{"formula": "cubic Be1 Cu1 Ir1 Li1", "sg": "F-43m", "case": "neutral antisite Li on the Be sublattice, 32-atom cell", "xc": "PBEsol", "N(E) within ~0.4 eV of E_F [states/eV per atom]": 0.287}
{"formula": "monoclinic Mo2 Ni1 Pt4 Si5", "sg": "Pm", "xc": "AM05", "N(E) within ~0.4 eV of E_F [states/eV per atom]": 0.465}
{"formula": "orthorhombic Cd1 Mg2", "sg": "Cmcm", "case": "Pb atom occupying a Mg lattice site (next to 6 Cd and 6 Mg), 1 in 24", "xc": "PBE+D3(BJ)", "remark": "doubtful", "N(E) within ~0.4 eV of E_F [states/eV per atom]": 0.314}
{"formula": "trigonal ordered NbS0.5Se1.5", "sg": "P3m1", "case": "neutral B interstitial, 24-atom cell", "xc": "LDA", "remark": "doubtful", "N(E) within ~0.4 eV of E_F [states/eV per atom]": 0.474}
{"formula": "trigonal ordered Ta0.25Nb0.75Se2", "sg": "P3m1", "case": "neutral vacant Se site (site 2 of 8), 36-atom cell", "xc": "optB88-vdW", "remark": "doubtful", "N(E) within ~0.4 eV of E_F [states/eV per atom]": 0.673}
{"formula": "trigonal Mo3 S6 Te2 V1", "sg": "P3m1", "case": "Br atom occupying a S lattice site (site 6 of 6), 1 in 18", "xc": "LDA", "N(E) within ~0.4 eV of E_F [states/eV per atom]": 0.391, "DOS spin polarization near E_F [%]": -8.75, "net spin magnetisation per cell [μB]": 2.176, "largest local spin magnetic moment μ_spin [μB]": 0.753}
{"formula": "hexagonal La5 Pb3", "sg": "P6_3/mcm", "xc": "PBEsol", "N(E) within ~0.4 eV of E_F [states/eV per atom]": 1.073}
{"formula": "B2 CoFe", "xc": "LAK", "remark": "doubtful", "N(E) within ~0.4 eV of E_F [states/eV per atom]": 0.298, "DOS spin polarization near E_F [%]": -16.26}
{"formula": "cubic perovskite strontium ferrate(IV)", "sg": "Pm-3m", "xc": "LDA", "N(E) within ~0.4 eV of E_F [states/eV per atom]": 0.250, "DOS spin polarization near E_F [%]": -30.16, "largest local spin magnetic moment μ_spin [μB]": 2.680, "experiment": "ordered moment 2.7 μB (perovskite, for Fe, 77 K, helical spin structure)"}
{"formula": "trigonal As1 Ga6 N5", "sg": "P3m1", "case": "Sn atom occupying a Ga lattice site (site 2 of 6), 16.7% Sn", "xc": "SCAN", "N(E) within ~0.4 eV of E_F [states/eV per atom]": 0.190}
{"formula": "tetragonal Al1 Co2 Fe1", "sg": "P4/mmm", "xc": "PBEsol", "N(E) within ~0.4 eV of E_F [states/eV per atom]": 0.533, "DOS spin polarization near E_F [%]": -5.09, "largest local spin magnetic moment μ_spin [μB]": 2.679, "experiment": "CoFe0.5Al0.5 (Pm-3m): ordered moment 2.68 μB (film, 10 nm, for Fe, 300 K, XMCD sum rules)"}
{"formula": "Nb2CSn MAX phase", "sg": "P63/mmc", "case": "neutral Nb-on-Sn antisite, 32-atom cell", "xc": "r2SCAN+rVV10", "N(E) within ~0.4 eV of E_F [states/eV per atom]": 0.468}
{"formula": "orthorhombic titanium aluminide", "sg": "Pmmm", "case": "Cd atom occupying an Al lattice site (next to 7 Al and 5 Ti), 1 in 12", "xc": "LDA", "N(E) within ~0.4 eV of E_F [states/eV per atom]": 0.972}
{"formula": "hcp Mg", "sg": "P63/mmc", "xc": "r2SCAN+rVV10", "remark": "doubtful", "N(E) within ~0.4 eV of E_F [states/eV per atom]": 0.332}
{"formula": "tetragonal Mo10 Ta1 Ti1", "sg": "I4/mmm", "xc": "PW91", "N(E) within ~0.4 eV of E_F [states/eV per atom]": 0.593, "alloy formation enthalpy from the P4/mmm parent compounds TiMo5 and TaMo5 [meV atom⁻¹]": -5.389}
{"formula": "V6FeNi", "sg": "Pm-3", "xc": "AM05", "N(E) within ~0.4 eV of E_F [states/eV per atom]": 0.980}
{"formula": "AuCd3", "sg": "Pm-3m", "xc": "PBEsol", "N(E) within ~0.4 eV of E_F [states/eV per atom]": 0.241}
{"formula": "barringerite (diiron phosphide)", "xc": "revPBE", "N(E) within ~0.4 eV of E_F [states/eV per atom]": 0.908, "DOS spin polarization near E_F [%]": -53.77, "largest local spin magnetic moment μ_spin [μB]": 2.193, "experiment": "ordered moment 0.92 μB (single crystal, for Fe, 77 K, polarized neutron diffraction at liquid-nitrogen temperature)"}
{"formula": "tetragonal As1 Cu1 Si1 Zr1", "sg": "P4/nmm", "xc": "PBE", "N(E) within ~0.4 eV of E_F [states/eV per atom]": 0.207}
{"formula": "orthorhombic Co1 Ni2 Si6", "sg": "Immm", "xc": "PW91", "N(E) within ~0.4 eV of E_F [states/eV per atom]": 0.198}
{"formula": "monoclinic ordered PtGe0.25Si0.75", "sg": "Pm", "xc": "r2SCAN", "remark": "doubtful: the average over energy may be far from the value at the Fermi level itself, and can even change the other way", "N(E) within ~0.4 eV of E_F [states/eV per atom]": 0.242}
{"formula": "Mg5Al3", "sg": "Amm2", "case": "Pb substituting for Al (site 2 of 3), 1 in 24", "xc": "PBE", "N(E) within ~0.4 eV of E_F [states/eV per atom]": 0.433}
{"formula": "tetragonal C1 N1 Nb1 Zr1", "sg": "P4/mmm", "xc": "PBE", "N(E) within ~0.4 eV of E_F [states/eV per atom]": 0.383}
{"formula": "trigonal ordered HfSSe0.5Te0.5", "sg": "P3m1", "xc": "optB88-vdW", "N(E) within ~0.4 eV of E_F [states/eV per atom]": 0.177}
{"formula": "tetragonal C1 Ge1 Sn2", "sg": "P-4m2", "case": "Sb atom occupying a Sn lattice site, 1 in 16", "xc": "PBE", "N(E) within ~0.4 eV of E_F [states/eV per atom]": 0.170}
{"formula": "InAlNSb", "sg": "P3m1", "case": "neutral N vacancy, 36-atom cell", "xc": "PBEsol", "N(E) within ~0.4 eV of E_F [states/eV per atom]": 0.237}
{"formula": "Ti2Ag", "sg": "I4/mmm", "xc": "PBE", "N(E) within ~0.4 eV of E_F [states/eV per atom]": 0.772}
{"formula": "titanium diselenide", "case": "Hf atom occupying a Ti lattice site in a sheet, 25% Hf", "xc": "PBE", "remark": "doubtful", "N(E) within ~0.4 eV of E_F [states/eV per atom]": 0.221}
{"formula": "monoclinic Ge1 Mo1 Si5 W2", "sg": "Cm", "case": "neutral antisite Ge on the Si sublattice (next to 1 Mo, 5 Si and 4 W), 27-atom cell", "xc": "PBEsol", "N(E) within ~0.4 eV of E_F [states/eV per atom]": 0.148}
{"formula": "hexagonal titanium carbide", "sg": "P6_3/mmc", "xc": "optB88-vdW", "N(E) within ~0.4 eV of E_F [states/eV per atom]": 0.140}
{"formula": "hexagonal Cd1 Ni1 Ti1", "sg": "P-62m", "xc": "PBE", "N(E) within ~0.4 eV of E_F [states/eV per atom]": 0.951}
{"formula": "orthorhombic ordered TaW0.5Mo0.5P2", "sg": "Amm2", "case": "neutral vacant Ta site (site 1 of 2), 24-atom cell", "xc": "r2SCAN+SOC", "N(E) within ~0.4 eV of E_F [states/eV per atom]": 0.345}